First-principles data

MS2 predicts that CuFr₂Br₅ in No. 123 has a near-Fermi-level density of states (DOS, window half-width ≈ 0.2 eV) of 0.530 states/eV per atom.
HSE gives Mo₂AgLuO₈ in No. 164 (at 15 GPa) a calculated minimum direct band gap of 4.307 eV. Experimentally, Mo2AgLuO8 (scheelite-type, I41/a) at ambient pressure has a band gap of 3.08 eV.
HISS gives Mo2C in Pbcn a calculated Eg of 0.00 eV. Measurements on it find a band gap of 0 eV (a metal, no gap).
HSE gives ordered NaInAs₀.₇₅P₀.₂₅ in No. 1 a ΔHf of -0.42 eV/atom.
r²SCAN predicts that HfTi3O8 in Cm has a hole effective mass (harmonic mean over directions) of 2.671 m_0.
LDA gives orthorhombic chromium diiodide (remark: doubtful: it relaxed to a cell whose proportions differ from the given one's by over 8%) a mean atomic volume of 29.7 A^3/atom. Experimentally, CrI2 (Cmc21) has a volume of 33.43 Å³/atom (diffraction).
SevenNet-0 (machine-learned potential) gives Cd₂Pb₃Se₅ in No. 166 a C44 of 25.37 GPa, an isotropic Poisson ratio (VRH) of 0.333, a speed of sound (longitudinal, polycrystalline) of 3.172 km s⁻¹, a S-wave velocity of the polycrystalline material of 1.589 km s⁻¹ and an elastic Debye temperature θD of 176.1 K.
LDA gives Hg₂CdS₂Se in No. 36 (remark: doubtful: it includes the strain energy of another functional's geometry) a ΔHf of -0.40 eV/atom.